{"formula": "rhombohedral LaGaO3", "sg": "R-3c", "case": "at 1.5 gigapascals", "xc": "MS1", "cell volume per atom [Å^3/atom]": 11.8, "measured": "LaGaO3 (R-3c) at ambient pressure: volume = 11.91 Å³/atom (diffraction)"}
{"formula": "La2Pt2O7", "sg": "Fd-3m", "xc": "r2SCAN meta-GGA", "cell volume per atom [Å^3/atom]": 13.3}
{"formula": "Ba3BiO", "sg": "Pm-3m", "case": "(111) biaxial strain, ε = +1%", "xc": "r2SCAN meta-GGA", "theoretical Eg [eV]": 0.00}
{"formula": "ordered Mg0.5Zn0.5O", "sg": "C2/m", "xc": "r2SCAN meta-GGA", "theoretical lowest direct bandgap [eV]": 2.923, "measured": "Mg0.5Zn0.5O (alloy, P63mc): band gap = 4.5 eV (film)"}
{"formula": "TlAsH4", "sg": "C2", "xc": "DFT (PBEsol)", "cell volume per atom [Å^3/atom]": 14.9}
{"formula": "Ba2SnBi2", "sg": "Ibam", "xc": "SevenNet-l3i5 (machine-learned potential)", "remark": "doubtful: it relaxed to a cell whose proportions differ from the given one's by over 8%", "heat of formation [eV per atom]": -0.67}
{"formula": "C8O4Te2", "sg": "Pnnm", "xc": "HLE17", "theoretical Eg [eV]": 1.20}
{"formula": "α-PbO2-type GeO2", "case": "(010) biaxial strain, ε = -2%", "xc": "r2SCAN meta-GGA", "theoretical lowest direct bandgap [eV]": 2.986, "measured": "unstrained GeO2 (rutile, P42/mnm): band gap = 4.68 eV (10 K, optical absorption)"}
{"formula": "Hf3SnS7Se", "sg": "P3m1", "xc": "B3PW91", "strong-absorption onset (α = 10 μm⁻¹) [eV]": 3.018, "reflectance (589 nm) [%]": 24.19, "589 nm refractive index": 2.936, "optical extinction coefficient at a wavelength of 589 nm": 0.000, "193 nm refractive index": 3.042, "optical extinction coefficient at a wavelength of 193 nm": 1.272}
{"formula": "Ba4SnGeBi4", "sg": "Cm", "case": "+2.4% biaxial strain in the (010) plane", "xc": "r2SCAN meta-GGA", "cell volume per atom [Å^3/atom]": 40.0}
{"formula": "Mg3Hg4Se2Te5", "sg": "R3m", "case": "constrained to the Cd3Hg4Se2Te5 lattice", "xc": "r2SCAN meta-GGA", "remark": "doubtful: the gap is so narrow that the bands may be crossed or inverted", "theoretical lowest direct bandgap [eV]": 0.123}
{"formula": "ZrNbPt12Sb2", "sg": "I4/mmm", "xc": "rev-vdW-DF2", "remark": "doubtful: it includes the strain energy of another functional's geometry", "heat of formation [eV per atom]": -0.48}